{"formula": "Si2CN4", "sg": "Aea2", "case": "+1.2% biaxial strain in the (001) plane", "xc": "HSE06@PBE", "computed VBM–CBM gap [eV]": 5.75}
{"formula": "La3AgSiS7", "sg": "P63", "case": "-0.5% biaxial strain in the (0001) plane", "xc": "DFT-PBE", "elastic strain energy [meV/atom]": 0.412, "⟨σ∥⟩ (tension positive) [GPa]": -0.507}
{"formula": "AgInSTe", "sg": "I212121", "xc": "DFT-PBEsol", "volume [Å^3/atom]": 28.0}
{"formula": "hexagonal SmNi2Si3", "sg": "P6/mmm", "xc": "PET-OMat-S (machine-learned potential)", "remark": "without LO-TO splitting", "highest-frequency Γ mode without LO–TO splitting [cm-1]": 421}
{"formula": "MoSeTe", "case": "two-dimensional structure, biaxially strained in plane by +1.2%", "xc": "DFT (LDA)", "electron effective mass m* [mₑ]": 0.51}
{"formula": "tetragonal La2TiGaO6", "sg": "P4/mmm", "case": "at 20 GPa", "xc": "DFT-PBE", "remark": "doubtful", "electronic DOS g(EF) [states/eV per atom]": 0.321, "spin polarization P close to the Fermi level [%]": 52.11}
{"formula": "palmierite-type Ba3Nb2O8", "sg": "R-3m", "case": "+3% uniaxial strain along [1-100]", "xc": "DFT-r2SCAN", "mean transverse strain ε_trans [%]": -0.776}
{"formula": "rhombohedral Hf2AuAl3", "sg": "R-3m", "xc": "MACE-MPA-0 (machine-learned potential)", "volume [Å^3/atom]": 17.5}
{"formula": "trigonal Mg3Hg2ZnS6", "sg": "P3m1", "xc": "DFT-PBE", "elastic stiffness coefficient c13 [GPa]": 38.50, "elastic stiffness coefficient c33 [GPa]": 92.60, "elastic stiffness coefficient c44 [GPa]": 16.31}
{"formula": "defect chalcopyrite CdGa2Te4", "sg": "I-4", "xc": "DFT-PBE", "volume [Å^3/atom]": 33.9, "experiment": "volume = 31.32 Å³/atom (diffraction)"}
{"formula": "trigonal Se", "case": "under uniaxial strain of +1.5% in the [11-20] direction", "xc": "PBE+D3(BJ)", "cell parameter a [Å]": 4.063, "c lattice constant [Å]": 5.121, "calculated density [g/cm³]": 5.325, "average nearest-neighbor distance ⟨dNN⟩ [Å]": 2.441, "min. Se–1NN distance [Å]": 2.441, "distance from Se to its farthest first-shell neighbor [Å]": 2.444, "experiment": "unstrained Se (grey, P3121): density = 4810 kg/m³; unstrained Se (γ, P3121): a = 4.36, c = 4.96 Å"}
{"formula": "cubic NiAl", "sg": "P213", "case": "in the PtAl lattice", "xc": "DFT-PBE", "N(E) within ~0.2 eV of EF [states/eV per atom]": 0.389}
{"formula": "tetragonal La2BiAlO6", "sg": "P4/mmm", "xc": "DFT-PBEsol", "calculated density [g/cm³]": 7.268, "average nearest-neighbor distance ⟨dNN⟩ [Å]": 2.115, "cell parameter a [Å]": 4.160, "c lattice constant [Å]": 8.052, "average nearest-neighbor distance at the 6-coordinate Bi site [Å]": 2.140}
{"formula": "hexagonal Cu3Sn", "sg": "P63/mmc", "xc": "CHGNet 0.3.0 (machine-learned potential)", "volume [Å^3/atom]": 14.5, "experiment": "Cu3Sn (Cmcm): volume = 14.29 Å³/atom (293 K, diffraction)"}
{"formula": "monoclinic KInP2S7", "sg": "C2", "xc": "DFT-r2SCAN", "remark": "doubtful", "electron effective mass m* [mₑ]": 1.77}
{"formula": "trigonal In2GaP2As", "sg": "P3m1", "xc": "DFT-PBEsol", "cell parameter a [Å]": 4.106, "c lattice constant [Å]": 10.06, "calculated density [g/cm³]": 4.928, "average nearest-neighbor distance ⟨dNN⟩ [Å]": 2.465}